DFT results

rVV10 gives monoclinic C5H5ClIAs [P21/m, monoclinic] (P = 3 GPa) (remark: doubtful: the cell isn't fully relaxed) an orientationally averaged effective hole mass (harmonic average) of 1.773 m_0.

DFT (LDA) gives spinel cadmium indate (P = 4 GPa) (remark: doubtful) an orientationally averaged effective hole mass (harmonic average) of 1.584 m_0.

r2SCAN+rVV10 gives monoclinic C4H9PO4S [Pc, monoclinic] (under uniaxial strain of +3% in the [001] direction, other dimensions fixed) an orientationally averaged effective hole mass (harmonic average) of 1.883 m_0.

DFT-r2SCAN predicts that Cd5ZnS3Se3 [P3m1] (-2.25% biaxial strain in the (10-10) plane) has an orientationally averaged effective hole mass (harmonic average) of 0.343 m_0, an E_strain of 7.000 meV per atom and an average in-plane stress (σ_xx + σ_yy)/2 (tensile > 0) of -1.777 GPa.

DFT-PBEsol predicts that hexagonal SrTa4O11 [P6322, hexagonal] (under uniaxial strain of +2% in the [1-100] direction, other dimensions fixed) (remark: doubtful) has an orientationally averaged effective hole mass (harmonic average) of 1.367 m_0.

TASK predicts that triclinic C8H8OS2 [P-1, triclinic] (+1.5% (001) biaxial strain) (remark: doubtful) has an orientationally averaged effective hole mass (harmonic average) of 5.625 m_0.

DFT-r2SCAN gives Ta4Os2NiPdSn4 [I-4] (remark: doubtful) an orientationally averaged effective hole mass (harmonic average) of 0.461 m_0.

SOGGA predicts that monoclinic SnPtS4 [P2/m, monoclinic] has an orientationally averaged effective hole mass (harmonic average) of 0.878 m_0.

DFT-r2SCAN predicts that rhombohedral Pb2ScBiO6 [R-3, rhombohedral] (uniaxially strained by -0.75% along [0001]) (remark: doubtful) has an orientationally averaged effective hole mass (harmonic average) of 1.445 m_0.

GLLB-SC gives AuTaBr6 [R-3] (at 2 GPa) (remark: doubtful) an orientationally averaged effective hole mass (harmonic average) of 0.718 m_0.

mBJ gives triclinic C2H8Cl2N4Te2Zn [P-1, triclinic] (remark: doubtful) an orientationally averaged effective hole mass (harmonic average) of 3.760 m_0.

When unstrained CuAlO2 (delafossite 3R, R-3m) is measured, the hole mass is 0.9 m_e (single crystal, in the basal plane, 300 K, ARPES). LAK gives delafossite CuAlO2 [R-3m] (+1% uniaxial strain along [0001]) (remark: doubtful) an orientationally averaged effective hole mass (harmonic average) of 2.442 m_0.

DFT-r2SCAN gives orthorhombic BaSr3O3 [Imm2, orthorhombic] (-0.5% (001) biaxial strain) an orientationally averaged effective hole mass (harmonic average) of 0.591 m_0, an E_strain of 0.176 meV per atom and an average in-plane stress (σ_xx + σ_yy)/2 (tensile > 0) of -0.162 GPa.

TASK gives tetragonal germanium tetrabromide [I-42m, tetragonal] (P = 6 GPa) (remark: doubtful) an orientationally averaged effective hole mass (harmonic average) of 0.803 m_0.

DFT-r2SCAN predicts that trigonal Cd2Hg3ZnS6 [P3m1, trigonal] has an orientationally averaged effective hole mass (harmonic average) of 0.257 m_0.

LMBJ gives Zn4SSe3 [Amm2] an orientationally averaged effective hole mass (harmonic average) of 0.431 m_0.